Calculated properties

Calculations on KNb4O6 (P4/mmm, No. 123) with phonons alone in r2SCAN, at 300 K yield a r2SCAN electron mean free path at 300 K of 4.2 nm. Calculations on MnSbSe2Cl (C2/m, No. 12) with r2SCAN+rVV10 yield a magnetic moment per atom of 0.00 μ_B/atom. Calculations on CsTi2Bi2N (P4/mmm, No. 123) with PBEsol yield an electron-phonon resistivity at 300 K of 147.8 μΩ·cm. With r²SCAN, we obtain for LuMgPd (P-62m, No. 189) a volume per atom of 20.6 Å3/atom. Calculations on Li2GeI4 (Imma, No. 74) with HSE06 yield a calculated lowest direct bandgap of 3.26 eV and a calculated band gap in the presence of spin-orbit coupling of 2.78 eV. With r²SCAN, we obtain for lithium calcium orthosilicate (Cm, No. 8) (remark: without LO-TO splitting) a highest optical phonon frequency at Γ of 947 cm^-1. Experiment gives ScAs (Fm-3m) a formation enthalpy of -272.7 kJ/mol (NaCl type, 298 K). With r2SCAN+rVV10, we obtain for rocksalt scandium monoarsenide a formation enthalpy of -1.61 eV atom⁻¹. Experiment gives ZrPtSi (Pnma) a volume of 16.17 Å³/atom (295 K, diffraction). With PBEsol, at 300 K with vibrations, we obtain for ZrPtSi (Pnma, No. 62) a PBEsol volume at 300 K including vibrational effects of 16.19 Å3/atom. Calculations on K2BeZnP2 (Pmmn, No. 59) with HSE06 yield a calculated lowest direct bandgap of 1.63 eV, a density ρ of 2.61 g/cm³ and an energy relative to competing phases of 29 meV atom⁻¹. With r²SCAN, we obtain for La4Si3 (I-43d, No. 220) a magnetic moment per atom of 0.00 μ_B/atom. Calculations on lanthanum sulfoiodide (R-3m, No. 166) with r²SCAN yield an effective mass of electrons of 1.41 m_e. Calculations on Li2CoF5 (C2/m, No. 12) with r2SCAN+U yield a volume per atom of 11.0 Å3/atom.